Within HSE06, MoVC (space group P31m, trigonal) is found to have an electronic density of states near the Fermi level (within about 0.2 eV) of 0.427 states/eV per atom.
Within r²SCAN+rVV10, BiSbSeTe2 (space group R-3m) is found to have a lattice parameter a of 4.253 Å, a c-axis lattice parameter of 61.22 Å, a crystal density of 6.909 g cm⁻³ and an average nearest-neighbor distance of 3.014 Å.
W$_{2}$SrBa$_{2}$O$_{9}$ (space group R$\bar{3}$m, rhombohedral) was studied in BLYP, where its V/N equals 15 Å³ per atom.
K$_{2}$RbAgOI$_{2}$ (space group I4mm, tetragonal) was studied in PET-MAD-S 1.6 (machine-learned potential) (remark: without LO-TO splitting), where its maximum zone-center phonon frequency (no LO-TO splitting) equals 479 cm^-1.
zinc-blende indium nitride ([111] axis strained uniaxially by -2.4%) was studied in r²SCAN+D4, where its V/N equals 15 Å³ per atom. Experiment gives unstrained InN (P63mc) a volume of 15.39 Å³/atom (diffraction).
Within r2SCAN, LuFeNO (space group P4/mmm) is found to have a total magnetic moment per atom of 1.0 μB/atom.
Ga$_{2}$AgAu$_{2}$ (space group P$\bar{3}$m1, trigonal) was studied in r²SCAN-L, where its formation enthalpy equals -0.1 eV atom⁻¹.
Within r²SCAN+D3(BJ), ordered ZnS$_{0.4}$Te$_{0.6}$ (space group R3m, rhombohedral) is found to have a V/N of 24 Å³ per atom.